Computed values

With hybrid DFT (HSE06), we obtain for D8₈ Mn$_5$Si$_3$ a volume of 14 Å³/atom. Experiment gives it a volume of 12.44 Å³/atom (diffraction).
With revPBE+D3, we obtain for zircon VTbO$_4$ a volume of 14 Å³/atom. Measurements on VTbO4 (I41/amd) find a volume of 13.44 Å³/atom (diffraction).
Calculations on tetragonal LaOBr (P4/nmm, No. 129) with PBE+D3 yield a volume of 21 Å³/atom. Experimentally, LaOBr (P4/nmm) has a volume of 21.31 Å³/atom (diffraction).
With B3LYP, we obtain for A-type Ce$_2$O$_3$ a volume of 16 Å³/atom. In experiments on Ce2O3 (P321), the volume is 15.80 Å³/atom (diffraction).
Calculations on hexagonal InYO$_3$ (P6$_3$cm, No. 185) with DFT (r2SCAN) yield a volume of 14 Å³/atom. In the lab, it shows a volume of 13.86 Å³/atom (diffraction).
Calculations on trigonal Bi$_4$GeTe$_7$ (P-3m1, No. 164) with HSEsol yield a volume of 33 Å³/atom.
With MS2, we obtain for monoclinic NaH$_3$Se$_2$O$_6$ (P2$_1$/c, No. 14) a volume of 12 Å³/atom.
Calculations on cubic AgTlCs$_2$Br$_6$ (Fm-3m, No. 225) with RPBE yield a volume of 39 Å³/atom.
Calculations on chalcopyrite AgAlSe2 (I-42d) with DFT (PBEsol) yield a volume of 24 Å³/atom. In the lab, it shows a volume of 23.83 Å³/atom (diffraction).
Calculations on inverse Heusler CoFe$_2$Si with RPBE yield a volume of 11 Å³/atom.
Calculations on defect chalcopyrite In$_2$HgTe$_4$ with DFT (r2SCAN) yield a volume of 36 Å³/atom. Experiment gives it a volume of 33.81 Å³/atom (diffraction).
With DFT (PBEsol), we obtain for tetragonal Au$_2$Ti (I4/mmm, No. 139) a volume of 16 Å³/atom. In experiments on it, the volume is 16.74 Å³/atom (diffraction).
Calculations on orthorhombic InYBa$_2$Se$_5$ (Cmc2$_1$, No. 36) with DFT (PBEsol) yield a volume of 29 Å³/atom. In experiments on it, the volume is 29.37 Å³/atom (153 K, diffraction).
With vdW-DF-cx, we obtain for cuprostibite (Cu$_2$Sb) a volume of 16 Å³/atom. When Cu2Sb (P4/nmm) is measured, the volume is 16.28 Å³/atom (diffraction).
With r2SCAN0, we obtain for rock-salt HfN (Fm-3m, No. 225) a volume of 11 Å³/atom. In experiments on it, the volume is 11.53 Å³/atom (diffraction).
Calculations on rock-salt VO (Fm-3m, No. 225) with DFT (PBE) yield a volume of 10 Å³/atom. Experiment gives VO (Fm-3m) a volume of 8.57 Å³/atom (diffraction).
Calculations on tetragonal V$_5$Si$_3$ with RPBE yield a volume of 13 Å³/atom. Experiment gives it a volume of 13.21 Å³/atom (diffraction).
Calculations on Th3P4-type Nd$_3$Te$_4$ with r2SCAN+rVV10 yield a volume of 31 Å³/atom. In experiments on it, the volume is 29.95 Å³/atom (diffraction).
Calculations on orthorhombic Ru$_2$Si$_3$ with MACE-MPA-0 (a learned potential that was trained on PBE), at its own relaxed structure and not DFT's yield a volume of 14 Å³/atom. Experimentally, it has a volume of 13.45 Å³/atom (diffraction).
Calculations on orthorhombic SiS$_2$ (Ibam, No. 72) with vdW-DF2 yield a volume of 26 Å³/atom. Measurements on it find a volume of 24.65 Å³/atom (diffraction).
With PBE0, we obtain for CsCl-type AgLa a volume of 28 Å³/atom. Measurements on AgLa (Pm-3m) find a volume of 26.58 Å³/atom (diffraction).
With DFT (PBEsol), we obtain for K2ZnSn2Se6 (P4/ncc) a volume of 29 Å³/atom. Measurements on it find a volume of 29.55 Å³/atom (293 K, diffraction).
Calculations on Rb5Li6B11O22 (C2) with LAK yield a volume of 12 Å³/atom. Measurements on it find a volume of 12.34 Å³/atom (153 K, diffraction).
Calculations on tetragonal MnPb$_2$O$_4$ (P-42$_1$c, No. 114) with BEEF-vdW yield a volume of 16 Å³/atom. As measured, MnPb2O4 (P-421c) has a volume of 14.98 Å³/atom (diffraction).
With DFT (r2SCAN), we obtain for orthorhombic InGdBa$_2$Se$_5$ (Cmc2$_1$, No. 36) a volume of 31 Å³/atom. Experiment gives it a volume of 29.57 Å³/atom (153 K, diffraction).
Calculations on monoclinic Sn$_2$P$_2$Se$_6$ (P2$_1$/c, No. 14) with MS2 yield a volume of 26 Å³/atom. When it is measured, the volume is 25.25 Å³/atom (diffraction).
With r2SCAN+D3, we obtain for Re2Al (I4/mmm) a volume of 14 Å³/atom.
With r2SCAN+U, we obtain for alpha-Fe$_2$SiO$_4$ a volume of 11 Å³/atom. Experimentally, it has a volume of 11.01 Å³/atom (diffraction).
With B3LYP, we obtain for Heusler MnCo$_2$Si (Fm-3m, No. 225) a volume of 11 Å³/atom. Experimentally, MnCo2Si (Fm-3m) has a volume of 11.09 Å³/atom (diffraction).
Calculations on CdI2-type MgI$_2$ (P-3m1, No. 164) with LAK yield a volume of 36 Å³/atom. As measured, MgI2 (P-3m1) has a volume of 34.18 Å³/atom (150 K, diffraction).
Calculations on AlO(OH) (Pmn21) with optB88-vdW yield a volume of 7 Å³/atom. Experimentally, AlO(OH) (Pmn21) has a volume of 7.05 Å³/atom (diffraction).
Calculations on zircon-type VNdO$_4$ with rev-vdW-DF2 yield a volume of 15 Å³/atom. When it is measured, the volume is 14.39 Å³/atom (diffraction).